Computed values

Q: What does r²SCAN+rVV10 give for MnAl2Te4 (I-42m)?
A: The crystallographic density D_x is 4.70 g cm⁻³, the energy relative to the most stable decomposition products is 11 meV atom⁻¹ and the energy of cohesion is 3.53 eV per atom.

Q: What does hybrid DFT (HSE06) give for Y2P4O13 (C2/c)?
A: The calculated energy gap is 7.32 eV.

Task: estimate the hybrid DFT (HSE06) result for Ca2P2S6 (P2_1/c).
Answer: calculated min. direct gap 4.24 eV

Task: estimate the r²SCAN+DMFT at 600 K with a fixed double counting, paramagnetic result for perovskite AlTi3N.
Answer: gap in the paramagnetic DMFT spectral function 0.0 eV and mass enhancement m*/m from DFT+DMFT 1.21

Task: estimate the DFT (r2SCAN) result for the (121) Pt4V surface (I4/m).
Answer: surface energy σ 1.73 J/m^2

Q: What does DFT (r2SCAN) give for ZnSr2P2 (I4/mmm)?
A: The crystallographic density D_x is 3.39 g cm⁻³, the energy relative to the most stable decomposition products is 79 meV atom⁻¹ and the energy of cohesion is 3.40 eV per atom.

Q: What does DFT (r2SCAN) give for Ti5S4 (I4/m)?
A: The shear modulus is 41 GPa and the tensile modulus is 109 GPa.

Task: estimate the DFT (r2SCAN) result for Pd2Ti2La (C2/m).
Answer: crystallographic density D_x 7.09 g cm⁻³, energy relative to the most stable decomposition products 175 meV atom⁻¹, energy of cohesion 4.73 eV per atom and DOS(E_F) 0.82 per eV per atom

Task: estimate the DFT (r2SCAN) result for the (11-20) Hg3Gd surface (P6_3/mmc).
Answer: surface energy σ 0.73 J/m^2

Task: estimate the hybrid DFT (HSE06) result for Y2Se3O10 (C2/c).
Answer: volume per atom 13.7 A^3/atom

Task: estimate the DFT (r2SCAN) result for fcc La (Fm-3m) (no spin).
Answer: volume per atom 36.9 A^3/atom
In experiments on La (Fm-3m), the volume is 37.13 Å³/atom (diffraction).

Q: What does DFT (r2SCAN) give for Co2AlGe (Fm-3m)?
A: The net magnetic moment μ is 0.34 μB per atom.